DFT results

rVV10 predicts that MgBe3C8 (Immm) has an average volume per atom of 11 Å³/atom.
PBEsol predicts that tetragonal S5Sn4 (I4/m, tetragonal) has a lowest zone-center optical phonon frequency (negative if imaginary) of 67.09 1/cm.
PET-MAD-S 1.6 (machine-learned potential) predicts that MgSiP2 (Cm) has an average volume per atom of 21 Å³/atom. In experiments on MgSiP2 (I-42d), the volume is 20.65 Å³/atom (diffraction).
PET-MAD-S 1.6 (machine-learned potential) gives monoclinic Ag3InSr2 (Cm, monoclinic) (under 1 GPa) (remark: without LO-TO splitting) an ω_max(Γ) of 148 1/cm.
mTASK gives monoclinic BaCaGeS4 (P21/m, monoclinic) an electron effective mass m* of 1.02 mₑ.
HSE06 gives hexagonal Al3Hf3Si2Zn (P-62m, hexagonal) (remark: doubtful: it includes the strain energy of another functional's geometry) an E_form of -0.5 eV per atom.
TM predicts that RuZn6 (Fm-3m) has an average DOS within approximately ±0.2 eV of the Fermi level of 0.412 states/eV per atom.
r²SCAN gives LaAlF6 (R-3) a mean clamped-ion dielectric constant of 1.905, a polarization-averaged long-wavelength refractive index of 1.380 and a Δn (ne − no) of 0.000.
r²SCAN gives trigonal Bi6Ga5In (P3m1, trigonal) (under 4 GPa) an average volume per atom of 31 Å³/atom.
HSE06 predicts that CaSnS2 (P4/mmm) (+1.5% biaxial strain in the (001) plane) has an elastic strain energy of 4.563 meV/atom and a ⟨σ∥⟩ (tension positive) of 2.050 GPa.
DD-r2SCANH predicts that monoclinic BiLaNa2S4 (P2/m, monoclinic) (under uniaxial strain of +1% in the [100] direction) has a calculated band gap of 3.0 eV.
PBEsol predicts that tetragonal AlCu3 (I4/mmm, tetragonal) (keeping the Co3Al lattice) has a calculated band gap of 0.0 eV.